Calculated properties

We ran bond-order (force field) on cubic cadmium selenide (space group F-43m) (under biaxial strain of -2% in the (110) plane) and found that its cell volume per atom is 27.1 Å³ per atom. Experimentally, unstrained CdSe (P63mc) has a volume of 28.05 Å³/atom (diffraction).
When monoclinic C3N2Ti6 (space group C2/m) is calculated with PET-OMAD-S (machine-learned potential), the cell volume per atom is 10.5 Å³ per atom.
We ran r²SCAN+D3(BJ) on cubic AlTe (aluminum monotelluride) (space group F-43m) and found that its cell volume per atom is 33.7 Å³ per atom.
We ran BEEF-vdW on stannite Cu2HgS4Sn and found that its cell volume per atom is 22.6 Å³ per atom.
We ran r2SCAN on Pt9Al2Ga (space group P-3m1) and found that its cell volume per atom is 14.8 Å³ per atom.
When monoclinic Hg2MgPbS4 (space group Cm) is calculated with HSE06, the cell volume per atom is 27.0 Å³ per atom.
We ran rev-vdW-DF2 on rhombohedral KRhSe2 (space group R3m) (under biaxial strain of +3% in the (0001) plane) and found that its cell volume per atom is 24.2 Å³ per atom.
We ran r2SCAN on tetragonal BiPb2Sr (space group P4/mmm) (under biaxial strain of +1.6% in the (110) plane) and found that its cell volume per atom is 32.5 Å³ per atom.
We ran PBEsol on rhombohedral Ge3SiSn4 (space group R3m) and found that its cell volume per atom is 28.2 Å³ per atom.
When tetragonal BeS5Zn4 (space group I-4m2) is calculated with HSE06, the cell volume per atom is 18.7 Å³ per atom.
We ran HSE06 on YRhIn2 (space group Cmcm) and found that its cell volume per atom is 21.6 Å³ per atom.
When Mo2CrMn3 (space group R-3m) (+1% biaxial strain in the (0001) plane) is calculated with PBEsol, the cell volume per atom is 12.3 Å³ per atom.